When tetragonal Tm₃RuZn₂ [No. 123] is calculated with r²SCAN, the volume is 20.4 Å³/atom.

When monoclinic In₂GeS₄ [No. 12] is calculated with r²SCAN, the volume is 22.4 Å³/atom.

When cubic Hf₁₅SiO₃₂ [No. 229] is calculated with r²SCAN, the volume is 10.5 Å³/atom.

We ran r²SCAN on ThRh2In2 [P4/nmm] and found that its volume is 21.4 Å³/atom.

When tetragonal Pd₅PtSi [No. 123] is calculated with r²SCAN, the volume is 15.1 Å³/atom.

In experiments on KAg3Te2 (C2/m), the volume is 27.66 Å³/atom (diffraction). When monoclinic KAg₃Te₂ [No. 12] is calculated with r²SCAN+rVV10, the volume is 27.1 Å³/atom.

We ran r²SCAN+rVV10 on orthorhombic K₂TiTeS₂ [No. 63] and found that its volume is 28.2 Å³/atom.

When orthorhombic Lu₇Ru₂S₂ [No. 44] is calculated with r²SCAN, the volume is 21.9 Å³/atom.

When Sr24V15O60(PO4) [R3m] is calculated with r²SCAN, the volume is 14.0 Å³/atom.

When monoclinic Ag₂ZnSnTe₃S [No. 8] is calculated with HSEsol, the volume is 28.6 Å³/atom.

In experiments on Ca2ZnN2 (I4/mmm), the volume is 16.26 Å³/atom (diffraction). When tetragonal Ca₂ZnN₂ [No. 139] is calculated with r²SCAN, the volume is 15.9 Å³/atom.

When tetragonal Cu₂InBSe₄ [No. 82] is calculated with r²SCAN+rVV10, the volume is 20.3 Å³/atom.

We ran r²SCAN on rhombohedral Sr₃MgIrO₆ [No. 167] and found that its volume is 13.5 Å³/atom.

We ran r²SCAN+rVV10 on orthorhombic Ca₃MgTe₄ [No. 65] and found that its volume is 30.5 Å³/atom.

We ran HSEsol on monoclinic Ag₁₆Cd₇SnSi₈S₃₂ [No. 8] and found that its volume is 21.8 Å³/atom.

We ran r²SCAN on Mg16Nb31VO96 [P1] and found that its volume is 11.3 Å³/atom.

When triclinic Y₆Bi₁₇NbO₃₆ [No. 1] is calculated with r²SCAN, the volume is 16.9 Å³/atom.

We ran HSE06+D3 on rhombohedral cadmium phosphorus triselenide (Cd₂P₂Se₆) [No. 148] and found that its volume is 23.4 Å³/atom.

We ran r²SCAN on ScNi3Ga2 [P63/mmc] and found that its volume is 13.4 Å³/atom.

When rhombohedral Ca₂AuP [No. 166] is calculated with r²SCAN+rVV10, the volume is 26.1 Å³/atom.

We ran r²SCAN+U on monoclinic CaLaMnNbO₆ [No. 7] and found that its volume is 12.8 Å³/atom.

Experiment gives Al2Ge2O7 (C2/c) a volume of 11.39 Å³/atom (diffraction). When monoclinic Al₂Ge₂O₇ [No. 15] is calculated with r²SCAN, the volume is 11.5 Å³/atom.

When ScGe [Cmcm] is calculated with GGA-PBEsol, the volume is 18.6 Å³/atom.

We ran r²SCAN+rVV10 on rhombohedral Sc₃Te₄ [No. 160] and found that its volume is 28.7 Å³/atom.

When orthorhombic ScCoAl [No. 38] is calculated with r²SCAN, the volume is 15.5 Å³/atom.

When orthorhombic Sc₃InS [No. 62] is calculated with r²SCAN+rVV10, the volume is 21.1 Å³/atom.

In experiments on CsAlBr4 (Pnma), the volume is 38.05 Å³/atom (293 K, diffraction). When orthorhombic cesium tetrabromoaluminate (CsAlBr₄) [No. 62] is calculated with r²SCAN+rVV10, the volume is 36.5 Å³/atom.

When cubic Cs₁₆Ag₇SrNd₈Br₄₈ [No. 225] is calculated with HSEsol, the volume is 37.0 Å³/atom.

When triclinic PbMg₈Zn₃Te₁₂ [No. 1] is calculated with r²SCAN+rVV10, the volume is 33.0 Å³/atom.

When tetragonal Ba₆Al₂O₈(O₂) [No. 87] is calculated with r²SCAN, the volume is 17.6 Å³/atom.

When tetragonal AuCd₈Zn₇Sn₁₆Sb₃₂ [No. 81] is calculated with r²SCAN+rVV10, the volume is 32.7 Å³/atom.

When orthorhombic Zr₃IrS [No. 63] is calculated with r²SCAN, the volume is 19.8 Å³/atom.